Simulation summary

WC-type niobium(III) nitride, under 5 GPa pressure
functional: r²SCAN
mean atomic volume: 11 Å³/atom
experiment: NbN (P-6m2) at ambient pressure: volume = 10.44 Å³/atom (diffraction)

lead zirconate titanate 50/50 (I4mm), under 5 GPa pressure
functional: PBE
mean atomic volume: 13 Å³/atom

ScGa₃B₄O₁₂ (R32)
functional: MACE-MPA-0 (machine-learned potential)
bulk modulus K: 173 GPa

ordered Mg₀.₂₅Zn₀.₇₅O (Pmm2), (001) plane strained biaxially by +1.5%
functional: PBE
remark: doubtful
relative permittivity ε_r (electronic contribution, averaged over directions): 4.487
directionally averaged long-wavelength refractive index: 2.118

MnFe2Co (P2/m), -1% biaxial strain in the (001) plane
functional: PBE
a-axis length: 2.435 Å
length of lattice vector b: 3.961 Å
lattice parameter c: 4.742 Å
crystallographic density D_x: 8.325 g/cm^3
average distance from each atom to its closest neighbor: 2.435 Å
shortest Fe–neighbor distance in the first coordination shell: 2.435 Å

LaLuGeI₂, atomically thin sheet, +2.4% in-plane biaxial strain
functional: PBEsol
hole eff. mass (directional harmonic avg.): 0.434 m₀
E_strained − E_unstrained: 8.599 meV atom⁻¹
mean normal membrane stress (tension positive): 1.783 N/m

TaNb₃As₂P₂ (Cm), (001) plane strained biaxially by -1%
functional: PBEsol
calculated bandgap energy: 0.0 eV

orthorhombic MgSiN2 (Pna21)
functional: SevenNet-0 (machine-learned potential)
mean atomic volume: 11 Å³/atom